First-principles data

## α-ThSi2-type LaSi2 (space group I41/amd)
DFT (r2SCAN) results
volume per atom: 21.8 Å3/atom

## Hf4Si2CN (space group P-3m1)
r²SCAN+D3(BJ)-ATM results
volume per atom: 15.0 Å3/atom

## intermetallic TiZnGa (space group P6_3/mmc)
HSE12s results
remark: without LO-TO splitting
highest-frequency Γ mode without LO–TO splitting: 258 cm-1

## W3SSe5 (space group Cm)
PET-OMat-S (machine-learned potential) results
remark: doubtful: it includes the strain energy of another functional's geometry
enthalpy of formation: -0.58 eV/atom

## ordered VSe1.75S0.25 (space group P3m1), AFM, alternating (0001) planes
DFT (LDA) results
average DOS within approximately ±0.4 eV of the Fermi level: 0.730 states/eV per atom
largest atomic spin magnetic moment: 0.745 Bohr magnetons

## TeSeO4 (space group Ima2), under biaxial strain of -3% in the (100) plane
DD-r²SCANH results
calculated bandgap energy: 4.53 eV

## CSe2 (space group P4_2/mnm), under 3 GPa
HLE17 results
me*: 1.04 m_e

## intermetallic Ti5Co4Ag (space group P4/mmm)
EAM (force field) results
remark: doubtful: it relaxed to a cell whose proportions differ from the given one's by over 8%
lowest ω_opt(Γ) (< 0 if imaginary): 63.61 cm-1

## Mg2Y2MnS6 (space group C2/m), on the lattice of Mg2Sc2MnS6
DFT (r2SCAN) results
mean nearest-neighbour (NN) spacing: 2.535 Å
mean distance d_avg of the 6 nearest atoms from the Y site: 2.667 Å

## K2ZrTaO6 (space group Fm-3m), +1.5% biaxial strain in the (001) plane
SevenNet-l3i5 (machine-learned potential) results
volume per atom: 14.4 Å3/atom

## Ca2YRuO6 (space group C2/m), on the lattice of Ca2ScRuO6
hybrid DFT (HSE06) results
largest atomic spin magnetic moment: 2.189 Bohr magnetons

## intermetallic CoNi3Cu2 (space group P-3m1)
DFT (r2SCAN) results
net spin moment: 0.63 μB per atom

## calcium tin sulfide (CaSnS2) (space group Fd-3m)
mBEEF results
reciprocal of the direction-averaged inverse hole effective mass: 0.564 m_e

## HgCdSTe (space group P3m1), under biaxial strain of +1.5% in the (11-20) plane
Stillinger-Weber (force field) results
strain energy per atom: 3.368 meV per atom
average in-plane stress (tensile positive): 1.226 GPa

## calcium tin titanium oxide (CaSnTi2O6) (space group P4mm)
DFT-PBEsol results
remark: without LO-TO splitting
highest-frequency Γ mode without LO–TO splitting: 863 cm-1

## Cr3Si-type PtV3
WC results
volume per atom: 13.6 Å3/atom
experiment: volume = 13.95 Å³/atom (diffraction)

## thallium lithium gallium fluoride (Tl2LiGaF6) (space group Fm-3m)
DFT-PBEsol results
G_Hill: 13.90 GPa
E_Hill: 38.27 GPa
elastic modulus C11: 56.21 GPa
elastic modulus C12: 49.26 GPa
elastic modulus C44: 31.59 GPa

## intermetallic Sc2Ni9Ga (space group P4/mmm), +2.4% equibiaxial strain in (001), other strain components zero
HSEsol results
remark: doubtful: the cells may be in different spin or electronic states, so their differences needn't come from the stated change
average DOS within approximately ±0.4 eV of the Fermi level: 0.317 states/eV per atom
DOS spin polarization near EF: -42.38 %
largest atomic spin magnetic moment: 0.643 Bohr magnetons
strain energy per atom: 22.32 meV per atom
average in-plane stress (tensile positive): 7.735 GPa

## LaV2O6 (space group C2/m), +1.5% biaxial strain in the (010) plane
vdW-DF2 results
calculated bandgap energy: 0.00 eV

## TiW3S6Te2 (space group Imm2)
rev-vdW-DF2 results
average DOS within approximately ±0.4 eV of the Fermi level: 0.381 states/eV per atom

## intermetallic ScTiIr2 (space group P4/mmm), lattice fixed to that of ScTiNi2
vdW-DF-cx results
average DOS within approximately ±0.2 eV of the Fermi level: 0.773 states/eV per atom
average Fermi velocity: 3.683 10⁵ m/s

## rock-salt CoO, under biaxial strain of +1.6% in the (110) plane
DFT (LDA) results
remark: not the ground state
average DOS within approximately ±0.2 eV of the Fermi level: 1.892 states/eV per atom
average Fermi velocity: 1.684 10⁵ m/s
DOS spin polarization near EF: -65.95 %
largest atomic spin magnetic moment: 2.175 Bohr magnetons
experiment: unstrained CoO (NaCl type, Fm-3m): ordered moment = 3.8 μB (for Co, extrapolated to 0 K)

## Al5B2P2As5 (space group R3m)
SCAN results
calculated lowest direct bandgap: 0.665 eV

## Cd6Zn4SeSTe8 (space group P1), under biaxial strain of +0.5% in the (001) plane
DFT (r2SCAN) results
distance from sulfur to the furthest atom in its first coordination sphere: 2.604 Å
perpendicular strain ε⊥ along the (001) normal: -0.547 %